DFT results

MoReS₈W₂ in P3m1
functional: rVV10
energy of formation: -0.78 eV/atom

Pd
functional: PBEsol
density of states within about 0.2 eV of the Fermi level: 2.136 states/eV per atom
mean Fermi velocity: 2.930 10⁵ m/s
shear modulus (Hill average): 52.75 GPa
Young's modulus (Hill average): 145.9 GPa
elastic constant C44: 77.40 GPa
transverse speed of sound in a polycrystal: 2.087 km/s
measured: shear modulus 43 GPa (polycrystal, coarse-grained, fully dense), Young's modulus 124 GPa (298 K), C44 72 GPa (single crystal), transverse speed of sound 1.958 km/s (298 K, quasi-isotropic)

MoVS2Se2 in P-6m2, +1.2% biaxial strain in the (0001) plane
functional: PBE+D3(BJ)
strain normal to the (0001) plane: -0.458 %

Fe₁₂Li₂P₇ in P6̄
functional: PBE
volume: 11.5 Å³/atom

YCoFeO4 in P-1
functional: PBE+U
energy of formation: -2.41 eV/atom

ordered In₀.₅Al₀.₅N in P3m1
functional: LDA
density: 5.579 g/cm³
mean distance to the nearest neighbour: 1.959 Å
lattice constant a: 3.291 Å
lattice constant c: 10.78 Å
mean distance from the In site to its 4 nearest neighbours: 2.095 Å

ordered Ga₀.₂₅Al₀.₇₅As in Pmm2
functional: HSE06
calculated band gap: 0.00 eV
measured: Ga0.25Al0.75As (alloy, F-43m): band gap 2.0 eV (300 K, indirect, Schottky barrier photoresponse)

beta-NaFeO2-type GeN₂Zn, (010) in-plane biaxial strain of +2.4%, no out-of-plane cell relaxation
functional: PBE
mean electron mass: 0.14 m_e

PtNiSi2 in Pmc21
functional: PBEsol
energy of formation: -0.65 eV/atom

MoSSe in P3̄m1, (0001) plane strained biaxially by +0.8%
functional: r2SCAN+D3(BJ)
volume: 19.4 Å³/atom

IrSi in P2₁3, -0.5% strain applied along the [001] axis
functional: CHGNet 0.3.0 (machine-learned potential)
remark: without LO-TO splitting
top optical phonon: 222 cm-1

GaTe, sheet, in-plane strain: +1%, biaxial
functional: PBEsol
mean distance to the nearest neighbour: 2.557 Å
height between the outermost atoms: 4.953 Å
shortest distance from Te to its first shell of neighbours: 2.676 Å
longest distance from Te to its first shell of neighbours: 2.676 Å

CoAl2 in I4/mmm
functional: PBEsol
elastic constant C13: 117.5 GPa
elastic constant C33: 211.2 GPa
elastic constant C44: 148.5 GPa
Poisson's ratio (Hill average): 0.299

hexagonal close-packed Ta
functional: LDA
volume: 17.5 Å³/atom
measured: Ta (P-421m): volume 18.44 Å³/atom (295 K, diffraction)

Cl₄CuGa in Cmmm, pressurized to 6 GPa
functional: PBEsol
remark: doubtful
hole mass (harmonic mean over directions): 1.885 m_e

AlBN₂ in P4̄m2, (100) plane strained biaxially by -2%
functional: r2SCAN
calculated smallest direct gap: 3.390 eV

TiV3O8 in Cmmm
functional: HSE06
net moment: 0.25 μB/atom

SnSe2, sheet, +1.5% biaxial strain in its plane
functional: PBEsol
electron affinity: 5.31 eV

ordered In₀.₅Ga₀.₅N in P3m1
functional: revPBE+D3(BJ)
hole mass (harmonic mean over directions): 0.179 m_e

O₆TiZr₂ in P3̄m1
functional: PBE
lattice constant a: 3.579 Å
lattice constant c: 8.605 Å
density: 5.676 g/cm³
mean distance to the nearest neighbour: 2.129 Å
shortest distance from Zr to its first shell of neighbours: 2.172 Å
longest distance from Zr to its first shell of neighbours: 2.275 Å

thortveitite-type Mn₂O₇V₂, (100) in-plane biaxial strain of +3%, no out-of-plane cell relaxation
functional: B3LYP
calculated band gap: 2.09 eV
measured: unstrained Mn2O7V2 (beta, monoclinic thortveitite-like, C2/m): band gap 1.75 eV (powder, UV-vis diffuse reflectance)

wurtzite BP
functional: LDA
bulk modulus: 177 GPa
measured: BP (zinc blende, F-43m): bulk modulus 174 GPa (powder, 300 K, XRD in diamond anvil cell)

CaGe₂ in Cmmm
functional: PBE+D3
remark: doubtful: it includes the strain energy of another functional's geometry
energy relative to the R-3m structure: 101.9 meV/atom

Li₂MoO₆Ti in R3
functional: MACE-MPA-0 (machine-learned potential)
volume: 10.5 Å³/atom